Within DFT-HSE06, Na3VCl6 in C2, #5 is found to have a mean atomic volume of 25.7 Å^3/atom. Within HSEsol, LaNb3O9 in Pna21, #33 is found to have a mean atomic volume of 11.8 Å^3/atom. As measured, CsSbSe2 (P21/c) has a volume of 35.65 Å³/atom (diffraction). Within DFT-r2SCAN, CsSbSe2 in C2/m, #12 (no spin) is found to have a mean atomic volume of 39.9 Å^3/atom. CuMnS2 in Cm, #8 was studied in DFT-r2SCAN, where its mean atomic volume equals 17.1 Å^3/atom. CmSiO4 in I41/amd, #141 was studied in DFT-r2SCAN, where its mean atomic volume equals 12.8 Å^3/atom. As measured, Ba2N (R-3m) has a volume of 35.03 Å³/atom (293 K, diffraction). Ba2N (dibarium nitride) in P-3m1, #164 was studied in r2SCAN+rVV10, where its mean atomic volume equals 34.6 Å^3/atom. Cd4TiO2F8 in P4/nmm was studied in HSE06+D3, where its mean atomic volume equals 12.6 Å^3/atom. Hf2GaAs3 in P-4m2, #115 was studied in r2SCAN+rVV10, where its mean atomic volume equals 18.3 Å^3/atom. Within r2SCAN+rVV10, Zn2In2Se5 in P-3m1, #164 (no spin) is found to have a mean atomic volume of 25.5 Å^3/atom. Within DFT-r2SCAN, La3AgSnS7 in P63 is found to have a mean atomic volume of 24.0 Å^3/atom. Within DFT-r2SCAN, Li8Ag32IF39 in P4, #75 is found to have a mean atomic volume of 13.4 Å^3/atom. Within DFT-PBEsol, La3Zr4Ti2N9 in C2/m, #12 is found to have a mean atomic volume of 12.8 Å^3/atom.